[a learned potential, on a structure that the potential relaxed and DFT didn't] Zr2TiS3Br3 (space group Pmmn, no. 59): equilibrium volume V0 from ML force field relaxation only (no DFT relaxation) = 22.99 Å^3/atom, formation energy from a machine-learning potential on its own relaxed structure without DFT relaxation = -1.638 eV/atom, ΔE_MLIP vs. competing phases (MLIP-relaxed, not DFT-relaxed) = 31 meV/atom
[r²SCAN+U] CaCuO2 (space group P4/mmm, no. 123): net magnetization = 0.00 μB/atom
[DFT (r2SCAN)] cobalt arsenic sulfide (space group Pbca, no. 61): net magnetization = 0.00 μB/atom
[DFT (r2SCAN)] Li2YScC2 (space group P-4m2): net magnetization = 0.00 μB/atom
[Boltzmann equation in r²SCAN] stannous metaphosphate (space group R-3, no. 148), temperature: 300, grain: 20: average κL at 300 K (BTE, r2SCAN) = 14.73 W/mK, lattice thermal conductivity along the least conductive direction at 300 K (BTE, r2SCAN) = 14.65 W/mK, lattice thermal conductivity anisotropy ratio κ_max/κ_min at 300 K (BTE, r2SCAN) = 1.02, mean relative phonon linewidth at 300 K (BTE, r2SCAN) = 1.28 %, relative coherence contribution to the lattice thermal conductivity at 300 K (BTE, r2SCAN) = 1.31 %, r²SCAN κl,avg at T = 300 K and grain size d = 20 nm = 4.5 W/mK
[r²SCAN+rVV10] ThBi2 (space group P4/nmm, no. 129): mean atomic volume = 31.8 Å^3/atom [expt.: volume 31.27 Å³/atom (diffraction)]
[AMSET without the carriers' screening of phonons (r²SCAN's bands fitted to HSE06's, with spin-orbit coupling)] Cd2ZnSe3 (space group Imm2): p-type carrier mobility at 900 K computed with AMSET = 8 cm² V⁻¹ s⁻¹, (S²σ)_max for hole doping (AMSET, T = 900 K) = 13.2 μW/(cm K²), Seebeck coefficient calculated with AMSET at 900 K and a hole concentration of 10¹⁹ cm⁻³ = 473 uV/K, p-type zT_max at 900 K for an assumed κ_lat = 0.68, hole mobility μh at 900 K along the second-highest-mobility axis (AMSET) = 7 cm² V⁻¹ s⁻¹, hole POP scattering rate at 900 K (undoped crystal) = 259.9 per ps
[r²SCAN+rVV10] ScAlCO (space group P63mc, no. 186): E_f = -1.96 eV/atom
[r²SCAN+rVV10] ZrRuTe (space group F-43m, no. 216): E_f = -0.83 eV/atom
[DFT (r2SCAN)] ordered Mg0.5Zn0.5O (space group Pmc21, no. 26): G-modulus = 46 GPa, modulus of elasticity = 124 GPa
[DFT (r2SCAN)] TiAl3B8 (space group P6/mmm, no. 191): incompressibility = 209 GPa
[r²SCAN+rVV10] ScAsSe2S (space group Pnma, no. 62): mass density = 4.30 g/cm3, E_compound − E_competing phases = 30 meV/atom, cohesive energy = 4.25 eV/atom